| crystal | symmetry | system | functional | remark | volume [Å³/atom] | measured |
|---|---|---|---|---|---|---|
| AlNi$_2$Ti | Fm-3m | ε$_{biax}$ = +0.8% in the (001) plane | MEAM (force field) | - | 12.2 | - |
| Tl$_2$BaO$_4$ | Cmcm | uniaxially strained by +1.5% along [001] | DFT (PBEsol) | - | 15.6 | - |
| Zn$_5$TiZr$_4$ | P4/mmm | - | r2SCAN meta-GGA | - | 17.7 | - |
| YAlO3 | Pnma | - | r2SCAN meta-GGA | - | 10.2 | YAlO3 (P63/mmc): volume = 12.34 Å³/atom (diffraction) |
| chalcopyrite AgGaSe2 | I-42d | at 2 GPa | DFT (PBEsol) | - | 23.6 | AgGaSe2 (I-42d) at ambient pressure: volume = 24.26 Å³/atom (diffraction) |
| CH$_3$Cl | Cmc2$_1$ | under an applied pressure of 4.5 GPa | HSE06+D3 | - | 9.4 | - |
| AgWSr$_2$O$_6$ | C2/m | uniaxially strained by +2.4% along [001] | PET-MAD-S 1.6 (machine-learned potential) | - | 13.7 | - |
| HgRb$_2$Cs$_2$Sb$_2$ | R-3m | - | HSE06 hybrid DFT | - | 53.6 | - |
| TaZrSrBaO$_6$ | P4/nmm | - | DFT (PBEsol) | - | 13.8 | - |
| SrPt2Zn3 | Cmcm | - | DFT (PBEsol) | - | 18.6 | - |
| Cu4CoSn2S7 | C2 | - | HSE06 hybrid DFT | not the ground state | 20.1 | - |
| Ag$_2$SiTe$_3$ | Imm2 | uniaxially strained by +1.5% along [100] | r2SCAN meta-GGA | - | 30.6 | - |
| ZrSnSe$_2$Te$_2$ | Cm | ε$_{biax}$ = -2.4% in the (100) plane | rev-vdW-DF2 | - | 28.5 | - |
| Hg$_4$SSe$_2$Te | Pmm2 | - | r2SCAN meta-GGA | - | 30.2 | - |
| Bi$_2$In$_2$Au$_5$Co | P3m1 | under an applied pressure of 1 GPa | r2SCAN meta-GGA | - | 21.6 | - |
| anatase-type ZrO$_2$ | - | - | MACE-MPA-0 (machine-learned potential) | - | 15.0 | ZrO2 (P21/c): volume = 11.72 Å³/atom (diffraction) |
| LaZrC2 | R-3m | - | DFT (PBEsol) | - | 15.8 | - |
| TiGeSe | P4/nmm | - | DFT (PBEsol) | - | 16.6 | - |
| GaZnAgSe$_3$ | Cm | - | DFT (PBEsol) | - | 23.7 | - |
| GaZn$_2$Co$_3$ | P-3m1 | - | r2SCAN meta-GGA | - | 11.4 | - |
| SrSnZr2O6 | R3 | - | SCAN | - | 15.7 | - |
| Ag$_2$AuPt | R-3m | - | DFT (PBEsol) | - | 16.2 | - |
| Sn$_4$Au$_3$CuLa$_2$ | P-4m2 | - | DFT (PBEsol) | - | 23.2 | - |
| CdGeP$_2$ chalcopyrite | - | - | LAK | - | 23.5 | volume = 22.15 Å³/atom (diffraction) |